Ba3GeS5 (Pnma) / r²SCAN / heat of formation: -1.85 eV per atom
β-gallium nitride / vdW-DF2 / heat of formation: -0.35 eV per atom; vs experimental value: GaN (P63mc): formation enthalpy -160 kJ/mol, or -0.81 eV/atom (298 K, thermochemical tables)
hemimorphite (Zn4Si2O7(OH)2·H2O) / PBE+D3 / heat of formation: -1.73 eV per atom; vs experimental value: formation enthalpy -3865 kJ/mol for Zn4Si2H4O10, or -2.003 eV/atom (298.15 K, melt solution calorimetry)
hexagonal rhenium diboride (P6_3/mmc) / r2SCAN+rVV10, corrected for spin-orbit coupling / heat of formation: -0.43 eV per atom